{"formula": "monoclinic MoF₅", "sg": "#12", "xc": "revPBE+D3", "remark": "D3 may have made this false", "formation energy per atom [eV atom⁻¹]": -2.34, "measured": "formation enthalpy -1387 kJ/mol (alkaline hydrolysis calorimetry)"}
{"formula": "zinc-blende MgS", "xc": "optB88-vdW", "formation energy per atom [eV atom⁻¹]": -1.60, "measured": "MgS (rock-salt, Fm-3m): formation enthalpy -351 kJ/mol (298 K)"}
{"formula": "rhombohedral CrF₃", "sg": "#167", "xc": "LAK", "formation energy per atom [eV atom⁻¹]": -3.30, "measured": "formation enthalpy -1159 kJ/mol, or -3.0031 eV/atom (hexagonal, 298 K)"}
{"formula": "wurtzite CdS", "xc": "vdW-DF2", "formation energy per atom [eV atom⁻¹]": -0.71, "measured": "formation enthalpy -161.9 kJ/mol (hexagonal)"}
{"formula": "Cr2GeC MAX phase", "sg": "P63/mmc", "xc": "RPBE", "formation energy per atom [eV atom⁻¹]": -0.05}
{"formula": "YbTe", "sg": "Fm-3m", "xc": "DFT-r2SCAN", "formation energy per atom [eV atom⁻¹]": -1.77}
{"formula": "orthorhombic Li₄GeS₄", "sg": "#62", "xc": "MS2", "formation energy per atom [eV atom⁻¹]": -1.18}
{"formula": "PdIn", "sg": "Pm-3m", "xc": "AM05", "formation energy per atom [eV atom⁻¹]": -0.54, "measured": "formation enthalpy -122.8 kJ/mol (powder, 320 K, liquid-tin solution calorimetry)"}
{"formula": "tetragonal Nd₄InSbS₉", "sg": "#96", "xc": "SCAN", "formation energy per atom [eV atom⁻¹]": -1.78}
{"formula": "monoclinic LaVI₅O₁₆", "sg": "#14", "xc": "vdW-DF2", "formation energy per atom [eV atom⁻¹]": -1.10}
{"formula": "SeO2", "sg": "P42/mbc", "xc": "DFT-PBE", "formation energy per atom [eV atom⁻¹]": -0.68, "measured": "formation enthalpy -230 kJ/mol (298 K)"}
{"formula": "Nd3Te4", "sg": "I-43d", "xc": "revPBE", "formation energy per atom [eV atom⁻¹]": -1.41}
{"formula": "monoclinic GaTe", "sg": "#12", "xc": "RPBE", "remark": "it relaxed far from the starting structure", "formation energy per atom [eV atom⁻¹]": -0.42, "measured": "formation enthalpy -78.8 kJ/mol, or -0.40835 eV/atom (298 K, calorimetry)"}
{"formula": "full-Heusler Ni₂MnSn", "xc": "PBE+D3", "formation energy per atom [eV atom⁻¹]": -0.19, "measured": "formation enthalpy -118.8 kJ/mol (298 K, direct reaction calorimetry)"}
{"formula": "scacchite (MnCl₂)", "xc": "optB88-vdW", "formation energy per atom [eV atom⁻¹]": -1.31, "measured": "formation enthalpy -481.3 kJ/mol (scacchite, 298.15 K)"}
{"formula": "BiSeI", "sg": "Pnma", "xc": "r2SCAN+rVV10, corrected for spin-orbit coupling", "formation energy per atom [eV atom⁻¹]": -0.40, "measured": "formation enthalpy -102.7 kJ/mol (powder, 298 K, EMF of concentration cells)"}
{"formula": "R-phase BiFeO₃", "xc": "revPBE", "formation energy per atom [eV atom⁻¹]": -1.09}
{"formula": "hexagonal GdRu₂", "sg": "#194", "xc": "RPBE", "formation energy per atom [eV atom⁻¹]": -0.24, "measured": "formation enthalpy -65.1 kJ/mol, or -0.2249 eV/atom (powder, direct synthesis calorimetry)"}
{"formula": "D024 HfPd3", "sg": "P63/mmc", "xc": "DFT-PBEsol", "formation energy per atom [eV atom⁻¹]": -0.91, "measured": "formation enthalpy -354 kJ/mol, or -0.917 eV per atom"}
{"formula": "rock-salt RbF", "sg": "Fm-3m", "xc": "vdW-DF2", "formation energy per atom [eV atom⁻¹]": -2.95, "measured": "formation enthalpy -2.89 eV/atom (298 K)"}
{"formula": "mixed-valence perovskite CsAuCl₃", "xc": "r2SCAN, corrected for spin-orbit coupling", "formation energy per atom [eV atom⁻¹]": -1.27}
{"formula": "orthorhombic LaAu", "sg": "#62", "xc": "vdW-DF3-opt2", "formation energy per atom [eV atom⁻¹]": -0.84}
{"formula": "σ-Ta₂Al", "xc": "OFR2", "formation energy per atom [eV atom⁻¹]": -0.27, "measured": "formation enthalpy -34.2 kJ/mol (298 K, Knudsen effusion mass spectrometry)"}
{"formula": "monoclinic Re₄Si₇", "sg": "#8", "xc": "DFT (LDA)", "formation energy per atom [eV atom⁻¹]": -0.49}